pyrite-type palladium diselenide
functional: optB88-vdW
mean density of states in a window of roughly ±0.4 eV centred on EF: 0.567 states/eV per atom

HfTi3Si4 [Pm], -4.5% axial strain along [100] at fixed cross-section
functional: GGA-PBEsol
mean density of states in a window of roughly ±0.2 eV centred on EF: 0.260 states/eV per atom
uniaxial stress (tension positive): -16.62 GPa

4H-Ge [P63/mmc]
functional: LDA
remark: doubtful: the gap is so narrow that the bands may be crossed or inverted
calculated Eg^dir: 0.106 eV

In2AlGaO6 [R3], +0.75% shear strain between [1-100] and [0001]
functional: LDA
remark: doubtful
direction-averaged hole mass mh (harmonic mean): 1.701 m_0

TiIrCo2 [P4/mmm]
functional: MACE-MPA-0 (machine-learned potential)
incompressibility: 208 GPa

pyrite-type platinum dibismuthide [Pa-3]
functional: LDA
mean density of states in a window of roughly ±0.4 eV centred on EF: 0.385 states/eV per atom

Nb2CrO6 [P42/mnm]
functional: PBE+U
V/N: 11.8 Å³ per atom

MgZnO2 [P3m1], under uniaxial strain of +0.8% in the [0001] direction
functional: HSE06@PBE
calculated Eg^dir: 3.441 eV
measured: MgZnO2 (alloy, P63mc): band gap = 4.5 eV (film)

Hf3N4 [I-43d]
functional: GGA-PBE
V/N: 15.7 Å³ per atom

WTeO6 [P4mm]
functional: GGA-PBE
calculated Eg^dir: 1.186 eV

NaCl-type silver fluoride, +1% (110) biaxial strain
functional: LDA
V/N: 13.9 Å³ per atom
measured: unstrained AgF (Fm-3m): volume = 14.89 Å³/atom (diffraction)

eta-Cu2In, in the unit cell of Ni2In
functional: GGA-PBEsol
mean density of states in a window of roughly ±0.2 eV centred on EF: 0.185 states/eV per atom

Sc3TiN4 [Pm-3m]
functional: PET-MAD-S 1.6 (machine-learned potential)
V/N: 10.8 Å³ per atom

cadmium indium selenide [I-42m], -2.4% (001) biaxial strain
functional: HSE06@PBE
calculated band-gap energy: 1.49 eV
measured: unstrained CdIn2Se4 (α, P-42m): band gap = 1.55 eV (indirect, photoconductivity)

Ga5BAs6 [P3m1], +1.5% (10-10) biaxial strain
functional: GGA-PBEsol
remark: doubtful
strain energy per atom: 4.315 meV/atom

Zr2SSe2Te [P3m1], in the unit cell of Mo2SSe2Te
functional: PBE+D3(BJ)
mean density of states in a window of roughly ±0.2 eV centred on EF: 0.633 states/eV per atom

SiSn [R-3m], -1% (11-20) biaxial strain
functional: GGA-PBE
V/N: 27.7 Å³ per atom

B27 iron monoboride
functional: GGA-PBE
unit-cell edge length a: 5.410 angstrom
unit-cell parameter b: 2.946 angstrom
c lattice constant: 3.995 angstrom
D_calc: 6.952 g/cm³
mean nearest-neighbor separation: 1.965 angstrom
minimum distance from B to its nearest neighbors: 1.792 angstrom
measured: a = 5.505 Å (powder XRD, on the paper's own axes), density = 6.75 g/cm³

YAl2N3 [P3m1]
functional: revPBE
remark: doubtful: it includes the strain energy of another functional's geometry
E_f: -1.05 eV/atom

GeSi5N8 [Pm], -2.4% (100) biaxial strain
functional: GGA-PBE
calculated band-gap energy: 4.05 eV

Sc2AlRuO6 [R3]
functional: SevenNet-0 (machine-learned potential)
V/N: 10.8 Å³ per atom

MoSe3 [Imma]
functional: GGA-PBEsol
V/N: 22.1 Å³ per atom

CrMnBi2 [P-3m1], on the lattice of CrMnSb2
functional: GGA-PBE
magnetic moment: 1.44 Bohr magnetons per atom

Zr2SSe3, nanosheet
functional: HSE
calculated Eg^dir: 1.138 eV